Calculated properties

AlIn$_2$P$_2$As(11-20) slab (P3m1, No. 156), slab thickness = 8.3 Å by HSEsol => calculated band gap 1.99 eV
ordered Ti$_{0.6}$Zr$_{0.4}$N (C2/m, No. 12) by WC => calculated band gap 0.00 eV
α-quartz BeF$_2$(0001) slab, slab thickness = 8.7 Å by r²SCAN+rVV10 => calculated band gap 7.93 eV
ZrTa (Cmmm), (010) surface, 11.9 Å film by DFT (PBE) => calculated band gap 0.00 eV
Na2Te (Fm-3m) by HSE06@PBE => calculated band gap 2.74 eV
BaHCl, (100) film, about 9 Å thick, with Ca for the outermost Ba by DFT (PBE) => calculated band gap 3.88 eV
Ir$_2$SbAsS$_2$(0 0 1) slab (P2$_1$, No. 4), slab thickness = 11.8 Å by DFT (PBEsol) => calculated band gap 0.38 eV
ordered IrGe$_{0.5}$Si$_{0.5}$(1 0 0) slab (P2$_1$, No. 4), slab thickness = 9.7 Å by DFT (PBE) => calculated band gap 0.00 eV
FeNi(0 0 1) slab (Pmma, No. 51), slab thickness = 4.3 Å by DFT (PBEsol) => calculated band gap 0.00 eV
WMoS4 (Pm), sheet, 1 layer by HSE06@PBE => calculated band gap 2.36 eV; vs observed: WMoS4 (alloy, P63/mmc): optical gap 1.87 eV (1 layer, reflectance contrast at room temperature)
Mo6C5 (C2/m) by r2SCAN meta-GGA => calculated band gap 0.00 eV
BaSiO3 (P212121) by r²SCAN0 => calculated band gap 7.56 eV
orthorhombic PdGe(0 1 0) slab, slab thickness = 7.2 Å by revPBE => calculated band gap 0.00 eV
Co$_2$Fe, (0001) surface slab, thickness ≈ 12 Å, indexed as {111} in the underlying cubic cell, Ir substituted for the outermost Co by DFT (PBEsol) => calculated band gap 0.00 eV
ordered Sn$_{0.5}$Ge$_{0.5}$O$_2$, (010) surface slab, around 7 Å in thickness, indices relative to the ordered structure's axes by DFT (PBE) => calculated band gap 1.03 eV
vacancy-ordered double perovskite PbCs$_2$Cl$_6$(1 1 1) slab (Fm-3m, No. 225), slab thickness = 12.5 Å by HSE06@PBE => calculated band gap 2.69 eV
hexagonal CdTe(10-10) slab (P6$_3$mc, No. 186), slab thickness = 11.9 Å by HSE03 => calculated band gap 1.88 eV; vs observed: CdTe (P63mc): band gap 1.47 eV (film, UV-Vis absorption)
TiZrSrBaO$_6$ (Pmm2, No. 25) by LDA+U => calculated band gap 2.68 eV
HgRu$_2$Si(1 1 0) slab (P4/mmm, No. 123), slab thickness = 4.1 Å by DFT (PBEsol) => calculated band gap 0.00 eV
MoSeTe (P3m1), sheet, 4 layers by rev-vdW-DF2 => calculated band gap 0.50 eV
MoN(10-10) slab (P6$_3$/mmc, No. 194), slab thickness = 9.8 Å by r²SCAN+D3(BJ)-ATM => calculated band gap 0.00 eV; vs observed: bulk MoN (hexagonal, ordered, P63mc): band gap 0 eV (a metal, no gap)
Zn5SeTe4 (I-4), (100) surface, 4.7 Å film by DFT (PBEsol) => calculated band gap 1.96 eV
Sn$_2$CdAu(10-10) slab (P-3m1, No. 164), slab thickness = 3.9 Å by DFT (PBE) => calculated band gap 0.00 eV
In$_2$GeSiO$_7$ (Cm, No. 8) by HSE06 hybrid DFT => calculated band gap 4.25 eV
In$_3$NAs$_2$(1 0 0) slab (I-4m2, No. 119), slab thickness = 6.1 Å by DFT (PBE) => calculated band gap 0.00 eV
AlGaInAs$_3$(11-20) slab (P3m1, No. 156), slab thickness = 4.2 Å by revPBE+D3(BJ) => calculated band gap 1.78 eV
Co$_6$WTa (P4/mmm, No. 123) by DFT (PBE) => calculated band gap 0.00 eV
Si$_8$GeCSn$_6$ (Amm2, No. 38) by DFT (PBE) => calculated band gap 0.00 eV
wurtzite GaN by DFT (PBE) => calculated band gap 1.74 eV; vs observed: band gap 3.39 eV (bulk)
3R-TaS$_2$ (R3m, No. 160), free-standing 2D crystal, thickness of 2 layers by rev-vdW-DF2 => calculated band gap 0.00 eV
InB$_3$P$_2$Sb$_2$(11-20) slab (R3m, No. 160), slab thickness = 7.4 Å by HSE03 => calculated band gap 1.01 eV
Al$_3$Ga$_2$As$_4$Sb(11-20) slab (R3m, No. 160), slab thickness = 4.1 Å by PBE+D3 => calculated band gap 1.71 eV